According to HSE06, Rb₂Na₂Pb₄SbAs₃ in Cm (+2% biaxial strain in the (001) plane) has a theoretical bandgap energy of 0.57 eV. Measurements on C14H8ClNO2 (P212121) find a volume of 10.99 Å³/atom (294 K, diffraction). At the HSE06+D3(BJ) level, C₁₄H₈ClNO₂ in P2₁2₁2₁ (remark: doubtful: the cell isn't fully relaxed) shows a volume of 10.6 Å³ per atom. At the r2SCAN level, Cd₂Sn₂ZnSe₅ in R3m (at 4.5 GPa) shows a relative volume change of -5.911 %. According to r2SCAN, Ti₃NbFe in C2/m (at 2 GPa) has a lattice parameter a of 15.66 Å, a unit cell dimension b of 2.984 Å, a length of lattice vector c of 6.722 Å, a calculated density of 6.338 g/cc, an average nearest-neighbor distance ⟨dNN⟩ of 2.587 Å and a shortest Fe nearest-neighbour distance of 2.513 Å. According to r2SCAN, SnSi₇C₃Ge₅ in R3m has a lattice parameter a of 3.677 Å, a length of lattice vector c of 72.75 Å, a calculated density of 4.178 g/cc and an average nearest-neighbor distance ⟨dNN⟩ of 2.138 Å. At the r2SCAN level, Na₂TaBiO₆ in R3 shows a theoretical bandgap energy of 1.71 eV. At the PBEsol level, NiCu₂Al₄ in Cmmm (remark: without LO-TO splitting) shows a maximum zone-center phonon frequency (no LO-TO splitting) of 374 cm^-1. In experiments on Mn2CoIn (F-43m), a = 6.142 Å (polycrystal, powder XRD). At the PBEsol level, Mn₂CoIn in F4̄3m (remark: doubtful) shows a lattice parameter a of 5.963 Å, a calculated density of 8.886 g/cc and an average nearest-neighbor distance ⟨dNN⟩ of 2.582 Å. Measurements on ZnO (P63mc) find a volume of 11.80 Å³/atom (diffraction). According to PBEsol, rock salt ZnO in Fm3̄m has a volume of 9.7 Å³ per atom. According to HSE06, BaSbO₃ in C2/m (+1.5% uniaxial strain along [001]) (remark: doubtful) has an electron effective mass m* of 0.28 m₀. According to SevenNet-0 (machine-learned potential), MnFe3Ni3 in R3m has a volume of 10.8 Å³ per atom. According to r2SCAN+rVV10, BaCr₂O₅ in Pmmn (+1.5% uniaxial strain along [001]) has a theoretical smallest direct gap of 1.007 eV. According to LDA, Bi6TeO12 in R-3 (remark: doubtful: it includes the strain energy of another functional's geometry) has a formation enthalpy of -1.49 eV per atom. At the rVV10 level, C₂₈H₁₆N₂ in C2/c (at 3 GPa) shows a frequency of the lowest Γ-point optical mode (negative values denote imaginary frequencies) of 13.70 cm^-1. At the HSE06 level, Zn₃SnSi₂O₈ in C2/m shows a formation enthalpy of -1.90 eV per atom. At the r2SCAN level, ZnIn₅ in Cmmm shows a calculated density of 7.262 g/cc, an average nearest-neighbor distance ⟨dNN⟩ of 3.099 Å, a lattice parameter a of 4.881 Å, a unit cell dimension b of 13.54 Å, a length of lattice vector c of 4.425 Å and a mean distance d_avg of the 12 nearest atoms from the In site of 3.270 Å.